First-principles data

When TeSe$_{2}$ (space group C2) is calculated with HSE06+D3, the calculated smallest direct gap is 1.805 eV.

When Be2Zn3CdSe2Te4 (space group C2) (+2% uniaxial strain along [100]) is calculated with DFT (LDA), the calculated smallest direct gap is 1.104 eV.

We ran HSE06+D3 on β-GaSe (+1.5% axial strain along [1$\bar{1}$00] at fixed cross-section) and found that its calculated smallest direct gap is 1.787 eV, its energy relative to the unstrained cell is 1.871 meV/atom and its uniaxial stress, positive in tension is 1.443 GPa. Measurements on unstrained GaSe (P63/mmc) find a smallest direct gap of 1.97 eV (powder, diffuse reflectance).

When Hf$_{2}$TiSe$_{6}$ (space group R$\bar{3}$) (biaxially strained by +3% in the (0001) plane) is calculated with optB88-vdW, the calculated smallest direct gap is 0.456 eV.